Calculated properties

As measured, Bi4Si3O12 (I-43d) has a refractive index of 2.05 (eulytine, at 589 nm). When Bi4Si3O12 [I-43d] is calculated with PBEsol (remark: of the electrons alone, at long wavelengths), the refr. index is 2.08 and the birefringence Δn is 0.000. In experiments on Bi4GeTe7 (P-3m1), a = 4.352, c = 23.925 Å (hexagonal). When Bi₄GeTe₇ [P3̄m1] is calculated with PBEsol, the lattice constant a is 4.343 Å and the lattice constant c is 23.684 Å. Experiment gives CuFeS2 (I-42d) a longitudinal speed of sound of 4.72 km/s (tetragonal chalcopyrite, ceramic, 300 K, ultrasonic 5 MHz transducer), a transverse speed of sound of 2.536 km/s (tetragonal chalcopyrite, ceramic, 300 K, ultrasonic 5 MHz transducer) and a Debye temperature of 294 K (chalcopyrite). We ran LAK on chalcopyrite copper iron disulfide and found that its speed of sound for longitudinal waves is 5.31 km s⁻¹, its S-wave velocity V_S is 2.63 km s⁻¹ and its characteristic Debye temperature Θ is 327 K. When CaMgSi2O6 (C2/c) is measured, the volume is 10.98 Å³/atom (diffraction). We ran SCAN on diopside (calcium magnesium disilicate) and found that its mean atomic volume is 10.9 Å^3/atom.